We ran optB86b-vdW on a two-dimensional structure of PbSn3O4 (in-plane uniaxial ε = -0.8%, ⊥ shortest lattice translation) and found that its calculated bandgap energy is 2.70 eV.
When InAl2GaS6 (space group R3) (+3.6% biaxial strain in the (11-20) plane) is calculated with DFT-r2SCAN, the calculated bandgap energy is 1.98 eV.
When InRbS2 (space group I-42d) (1.5 GPa) is calculated with HSE06@PBE, the calculated bandgap energy is 2.84 eV.
We ran DFT-PBE on ordered HgS0.5Te0.5 (space group P4/mmm) (with the lattice vectors of Eu2STe) and found that its calculated bandgap energy is 0.00 eV.
When beta-SnF2 is calculated with DFT (LDA), the calculated bandgap energy is 3.25 eV.
When ordered AlAs0.25Sb0.75 (space group I-42m) (under biaxial strain of -2.4% in the (001) plane) is calculated with PBE0@PBE, the calculated bandgap energy is 2.11 eV.
When Cd2AsI (space group P3m1) is calculated with DFT (LDA), the calculated bandgap energy is 0.00 eV.
We ran DFT-PBEsol on Ga2InScO6 (space group R3) (R3 configuration, 38% heteroatomic pairs) and found that its calculated bandgap energy is 2.79 eV.
We ran MS2 on Nb3Sb (space group Pm-3n) and found that its calculated bandgap energy is 0.00 eV. As measured, it has a band gap of 0 eV (A15, a metal, no gap).
When BiInCs2F6 (space group Fm-3m) is calculated with DFT-PBEsol, the calculated bandgap energy is 1.83 eV.
When GeSi2O6 (space group C2) (+2% biaxial strain in the (001) plane) is calculated with HSE06@PBE, the calculated bandgap energy is 6.62 eV.
When C15 Ir2Sr (uniaxial [111] strain of -2.4%) is calculated with DFT-PBE, the calculated bandgap energy is 0.00 eV. When unstrained Ir2Sr (Fd-3m) is measured, the band gap is 0 eV (a metal, no gap).